{"compound": "cubic Sn7Pb intermetallic", "space_group": "P-43m", "method": "DFT-r2SCAN", "average volume per atom [Å^3/atom]": 36.2}
{"compound": "orthorhombic bismuth molybdenum nitride (BiMoN3)", "space_group": "Pmc21", "method": "DFT-HSE06", "average volume per atom [Å^3/atom]": 14.2}
{"compound": "orthorhombic scandium zirconium nitride (Sc2ZrN3)", "space_group": "Immm", "method": "r2SCAN+rVV10", "average volume per atom [Å^3/atom]": 11.6}
{"compound": "cubic Na3Sb", "experiment": "Na3Sb (P63/mmc): volume = 29.48 Å³/atom (diffraction)", "method": "MACE-MPA-0 (machine-learned potential)", "average volume per atom [Å^3/atom]": 26.3}
{"compound": "hexagonal barium silver copper phosphide (Ba2AgCuP2)", "space_group": "P-6m2", "method": "DFT (LDA)", "average volume per atom [Å^3/atom]": 23.3}
{"compound": "cubic TaCu2In intermetallic", "space_group": "Fm-3m", "method": "DFT-PBEsol", "average volume per atom [Å^3/atom]": 15.0}
{"compound": "monoclinic AsBr4Cd4Sb3", "space_group": "Cm", "method": "rVV10", "average volume per atom [Å^3/atom]": 31.0}
{"compound": "orthorhombic Ti3Mn intermetallic", "space_group": "Immm", "system": "at a pressure of 6 GPa", "method": "r2SCAN+rVV10", "average volume per atom [Å^3/atom]": 14.5}
{"compound": "Sr2Sc2O5", "space_group": "C2/m", "method": "MACE-MPA-0 (machine-learned potential)", "average volume per atom [Å^3/atom]": 15.2}
{"compound": "YScCuNi", "space_group": "F-43m", "method": "DFT-PBEsol", "average volume per atom [Å^3/atom]": 17.6}
{"compound": "rhombohedral YZr2 intermetallic", "space_group": "R-3m", "method": "DFT-r2SCAN", "average volume per atom [Å^3/atom]": 26.2}
{"compound": "La2AuZn3", "space_group": "Pmm2", "method": "DFT-r2SCAN", "average volume per atom [Å^3/atom]": 23.1}
{"compound": "monoclinic Rh3Pt6ZnCd2 intermetallic", "space_group": "C2/m", "method": "HSEsol", "average volume per atom [Å^3/atom]": 14.7}
{"compound": "tetragonal AsCo2LaSi", "space_group": "I4mm", "method": "DFT-r2SCAN", "average volume per atom [Å^3/atom]": 16.6}
{"compound": "cubic CaF2", "system": "ε_biax = +2% in the (110) plane", "experiment": "unstrained CaF2 (Fm-3m): volume = 13.59 Å³/atom (298 K, diffraction)", "method": "r2SCAN+D3(BJ)", "average volume per atom [Å^3/atom]": 13.6}
{"compound": "CsAcF4", "space_group": "P4/mmm", "system": "+3% uniaxial strain along [001]", "method": "PBEsol+SOC", "average volume per atom [Å^3/atom]": 20.9}
{"compound": "Cd2Zn3O5", "space_group": "I-4m2", "method": "DFT-r2SCAN", "average volume per atom [Å^3/atom]": 13.4}
{"compound": "LaSc2Br3At6", "space_group": "Cm", "method": "HSE06+D3(BJ)", "average volume per atom [Å^3/atom]": 36.7}
{"compound": "Ag3Sb", "space_group": "Pmmn", "experiment": "volume = 19.03 Å³/atom (diffraction)", "method": "HSE12", "average volume per atom [Å^3/atom]": 19.6}
{"compound": "rhombohedral Cr3Co4Zn intermetallic", "space_group": "R-3m", "method": "DFT-PBEsol", "average volume per atom [Å^3/atom]": 11.1}
{"compound": "MoIr", "space_group": "P4/mmm", "experiment": "MoIr (Pmma): volume = 14.64 Å³/atom (diffraction)", "method": "DFT-PBEsol", "average volume per atom [Å^3/atom]": 14.6}
{"compound": "rhombohedral FGeH6N", "space_group": "R3m", "method": "HSE06+D3", "average volume per atom [Å^3/atom]": 10.4}
{"compound": "tetragonal Pd3Sn intermetallic", "space_group": "I4/mmm", "experiment": "Pd3Sn (Pm-3m): volume = 15.71 Å³/atom (diffraction)", "method": "CHGNet 0.3.0 (machine-learned potential)", "remark": "doubtful: it relaxed to a cell whose proportions differ from the given one's by over 8%", "average volume per atom [Å^3/atom]": 16.4}
{"compound": "In2SnSi3O11", "space_group": "P1", "method": "HSE06+D3(BJ)", "average volume per atom [Å^3/atom]": 13.8}
{"compound": "monoclinic Ru2Co3 intermetallic", "space_group": "C2/m", "method": "DFT-r2SCAN", "remark": "doubtful", "average volume per atom [Å^3/atom]": 12.2}
{"compound": "rhombohedral Al5N2P3", "space_group": "R3m", "system": "uniaxial strain ε = -2.4% along [11-20]", "method": "HISS", "average volume per atom [Å^3/atom]": 15.7}
{"compound": "tetragonal Cs2F5OSb", "space_group": "I4mm", "method": "SevenNet-l3i5 (machine-learned potential)", "average volume per atom [Å^3/atom]": 23.2}
{"compound": "HfOI2", "space_group": "Cm", "method": "HSE06+D3(BJ)", "average volume per atom [Å^3/atom]": 22.7}
{"compound": "HfMo4Se10", "space_group": "P-3m1", "method": "r2SCAN+rVV10", "average volume per atom [Å^3/atom]": 21.2}
{"compound": "Rb2Zn2PAs", "space_group": "P-6m2", "method": "DFT-PBEsol", "average volume per atom [Å^3/atom]": 26.6}
{"compound": "half-Heusler CoGeV", "method": "DFT-HSE06", "average volume per atom [Å^3/atom]": 13.4}
{"compound": "rhombohedral tin hafnium oxide (SnHfO3)", "space_group": "R3m", "system": "ε_biax = -4.5% in the (0001) plane", "method": "DFT-PBEsol", "average volume per atom [Å^3/atom]": 13.5}